First-principles data

Formula & Space group & Case & Functional & Result & lab value \\
\hline
VNi3Si8 & Cmmm, orthorhombic & - & PBE & density of states within about 0.4 eV of the Fermi level 0.433 states/eV per atom & - \\
ordered MgS0.875Se0.125 & P3m1, trigonal & +0.5% uniaxial strain along [0001] & PBEsol & lattice constant a 4.019 Å; lattice constant c 26.32 Å; density 2.245 g/cm³; mean distance to the nearest neighbour 2.456 Å; shortest distance from S to its first shell of neighbours 2.446 Å; longest distance from S to its first shell of neighbours 2.456 Å & - \\
Sc2GeSiO7 & Cm & - & PBEsol & lowest optical phonon at the zone centre (negative if imaginary) 109.4 cm⁻¹ & - \\
alpha-cristobalite SiO2 & P41212, tetragonal & -1% uniaxial strain along [001] & PBE & calculated smallest direct gap 5.511 eV & unstrained SiO2 (P42/mnm): optical gap = 8.75 eV (single crystal, 290 K, optical absorption threshold) \\
Hf3N2 & R3m, rhombohedral & - & PBEsol & volume 14 Å³/atom & - \\
Hf2CS MAX phase & P63/mmc & - & PBEsol & density 11.50 g/cm³; mean distance to the nearest neighbour 2.364 Å; lattice constant a 3.344 Å; lattice constant c 11.96 Å; mean distance from the Hf site to its 3 nearest neighbours 2.274 Å & a = 3.36, c = 11.99 Å (MAX phase) \\
BiSbTe3 & R3m, rhombohedral & - & PET-MAD-S 1.6 (machine-learned potential) & volume 32 Å³/atom & - \\
HfVO4 & Pc & -2% biaxial strain in the (001) plane & r2SCAN & longest distance from O to its first shell of neighbours 2.252 Å; strain normal to the (001) plane 1.839 % & - \\